Simulation summary

With PET-MAD-S 1.6 (machine-learned potential), we obtain for LuZrPtAu₃ (space group Cm) (4 GPa) a volume of 18 Å³/atom.

With GGA-PBE, we obtain for MgZn₄O₅ (space group R3m) a hole mass (harmonic mean over directions) of 0.552 m_e.

Calculations on TiHfSiGe (space group Pmmm) with PET-OMAD-S (machine-learned potential) (remark: without LO-TO splitting) yield a top optical phonon of 344 cm-1.

With GGA-PBEsol, we obtain for GeSiO₄ (space group Cmmm) (under uniaxial strain of +2.4% in the [001] direction) a static permittivity of 12.

With GGA-PBEsol, we obtain for SC16 copper(I) bromide (4 GPa) a volume of 18 Å³/atom. In the lab, CuBr (F-43m) at ambient pressure shows a volume of 23.09 Å³/atom (diffraction).

With r²SCAN, we obtain for CdSmPd (space group P-62m) (remark: doubtful: it includes the strain energy of another functional's geometry) an energy of formation of -0.7 eV/atom.

Calculations on W₃ReSe₈ (space group P-6m2) with HSE yield a theoretical band gap of 0.0 eV.

Calculations on AuSn2Sb2 (space group C222) (-2.25% uniaxial strain along [100]) with DFT-LDA yield a theoretical band gap of 0.0 eV.

Calculations on Ga₂Al₂SiO₈ (space group Cm) (-0.75% equibiaxial strain in (001)) with mBJ yield a mean electron mass of 0.44 m_e.

With GGA-PBEsol, we obtain for Lu₂Zr₂O₇ pyrochlore a lowest optical phonon at the zone centre (negative if imaginary) of 14.13 cm⁻¹, a mean electronic relative permittivity of 4.939, a long-wavelength refractive index (mean over directions) of 2.222 and a birefringence (extraordinary less ordinary index) of 0.000.

With r²SCAN, we obtain for 1T-hafnium disulfide (space group P-3m1) (+1% equibiaxial strain in (0001)) a theoretical smallest direct gap of 2.099 eV.

Calculations on rutile SnO2 (space group P42/mnm) (+1.6% biaxial strain in the (001) plane) with GGA-PBE yield a hole mass (harmonic mean over directions) of 1.431 m_e, an energy relative to the unstrained cell of 5.053 meV/atom and a mean in-plane stress, positive in tension of 3.920 GPa.

Calculations on W₄S₃Se₄Te (space group P3m1) with r²SCAN yield a theoretical band gap of 0.6 eV.

With HSE06@PBE, we obtain for SrAl₂ZrO₆ (space group P4/mmm) a theoretical band gap of 3.6 eV.

With r²SCAN, we obtain for TiVAl₂ (space group P4/mmm) a density of states within about 0.2 eV of the Fermi level of 0.660 states/eV per atom and a mean Fermi velocity of 4.238 10⁵ m/s.

With AM05, we obtain for Hg₃ZnTe₄ (space group P-4m2) a bulk modulus of 42 GPa.

Calculations on Ge₃Si₇ (space group Cm) (shear strain of +4.5% between the [001] and [010] directions) with GFN1-xTB (tight binding) yield an energy relative to the unstrained cell of 5.496 meV/atom and a shear stress of 1.725 GPa.

Calculations on Ta₂Ru₃Co₃ (space group Pmmm) with PBE+rVV10L yield a volume of 13 Å³/atom.

With GGA-PBEsol, we obtain for WP2 (space group C2/m) an energy of formation of -0.5 eV/atom.

Calculations on Ag2Cu3Al5 (space group C2/m) with GGA-PBEsol yield a density of states within about 0.2 eV of the Fermi level of 0.216 states/eV per atom.

With PET-OMat-S (machine-learned potential), we obtain for TiTa₅C₆ (space group P-3m1) an energy of formation of -0.7 eV/atom.

Calculations on antifluorite lithium selenide (+1.5% biaxial (110) strain at constant perpendicular cell length) with GGA-PBEsol yield an energy relative to the unstrained cell of 2.049 meV/atom and a mean in-plane stress, positive in tension of 1.246 GPa.

Calculations on Ni₇Au (space group P4/mmm) with SevenNet-l3i5 (machine-learned potential) yield a volume of 12 Å³/atom.

With SCAN, we obtain for SnGeTe₂ (space group C2/m) (C2/m-type ordering) (remark: doubtful: it includes the strain energy of another functional's geometry) an energy relative to the C2 order of 4.675 meV/atom.